{"compound": "La3CuGeSe7", "space_group": "P63", "method": "SCAN", "calculated band gap [eV]": 1.5, "experimental value": "band gap = 2.0 eV (hexagonal, approximate value)"}
{"compound": "zircon-type lutetium phosphate", "method": "HSE06+D3", "calculated band gap [eV]": 8.2, "experimental value": "band gap = 8.27 eV (approximate)"}
{"compound": "monoclinic cadmium tetraphosphide", "space_group": "P2_1/c", "method": "r²SCAN+D3", "calculated band gap [eV]": 0.5, "experimental value": "optical gap = 1.0 eV (monoclinic, polycrystal, 300 K, optical absorption edge)"}
{"compound": "anosovite-type tantalum(V) nitride", "system": "geometry: r2SCAN", "method": "HISS", "calculated band gap [eV]": 2.9}
{"compound": "orthorhombic Cs2Ba3(P2O7)2", "space_group": "P2_12_12_1", "method": "PBE", "calculated band gap [eV]": 4.8}
{"compound": "perite PbBiO2Cl", "method": "BLYP", "calculated band gap [eV]": 2.3, "experimental value": "optical gap = 2.45 eV (at an unstated temperature, by diffuse reflectance, on a powder)"}
{"compound": "TiS3", "space_group": "P21/m", "method": "OFR2", "calculated band gap [eV]": 0.4, "experimental value": "band gap = 1.07 eV (optical absorption)"}
{"compound": "Rb2TeI6", "space_group": "Fm-3m", "system": "on the r2SCAN+rVV10 structure", "method": "r²SCANh", "calculated band gap [eV]": 1.8, "experimental value": "Rb2TeI6 (P4/mnc): optical gap = 1.46 eV (300 K, diffuse reflectance)"}
{"compound": "sodalite-type Ca4Al6WO16", "space_group": "I-43m", "method": "rev-vdW-DF2", "calculated band gap [eV]": 3.9}
{"compound": "monoclinic Pb7Bi4Se13", "space_group": "C2/m", "system": "r2SCAN+rVV10 optimized structure", "method": "HSE06 with spin-orbit coupling", "calculated band gap [eV]": 0.3, "experimental value": "band gap = 0.29 eV (monoclinic)"}
{"compound": "Bi2I4O13", "space_group": "P212121", "system": "on the r2SCAN structure", "method": "LAK", "calculated band gap [eV]": 3.8}
{"compound": "tetragonal copper iron selenide", "space_group": "P-42m", "method": "HSEsol", "calculated band gap [eV]": 1.5}